Simulation summary

Calculations on LaPbAlTiO6 (P4_2/mmc, No. 131) (-1% biaxial strain in the (001) plane) with PET-MAD-S 1.6 (machine-learned potential) yield a volume of 11.3 Å³/atom.
Measurements on TiO2 (P42/mnm) at ambient pressure find a volume of 10.41 Å³/atom (diffraction). Calculations on titanium(IV) oxide (Pca2_1, No. 29) (at 7.5 GPa) with PBEsol yield a volume of 9.0 Å³/atom.
Calculations on HfSi2O6 (C222, No. 21) with PBEsol yield a volume of 17.0 Å³/atom.
Calculations on ScTaV2Re2 (Imm2, No. 44) with LDA yield a volume of 15.4 Å³/atom.
With PBEsol, we obtain for Rb2CdSnIBr5 (Pmmm, No. 47) a volume of 36.5 Å³/atom.
Experimentally, SiO2 (P3221) has a volume of 12.56 Å³/atom (diffraction). With LDA, we obtain for silicon(IV) oxide (I-42d, No. 122) a volume of 14.7 Å³/atom.
With LDA, we obtain for TiTaW2Mo4 (P4/mmm) (+2.25% biaxial strain in the (001) plane) a volume of 15.8 Å³/atom.
With GFN1-xTB (tight binding), we obtain for Ga2AlP3 (P3m1, No. 156) a volume of 22.1 Å³/atom.
With PBE, we obtain for SnSiO4 (Cmmm, No. 65) a volume of 10.3 Å³/atom.
Calculations on W4MoN5 (Cm, No. 8) (at 4 GPa) with revPBE yield a volume of 10.3 Å³/atom.
Calculations on In2AuCl3 (P-3m1) with PET-OMat-S (machine-learned potential) yield a volume of 28.5 Å³/atom.
Calculations on RuNiCu2 (Cm, No. 8) (+1% biaxial strain in the (100) plane) with PET-OMat-S (machine-learned potential) yield a volume of 12.3 Å³/atom.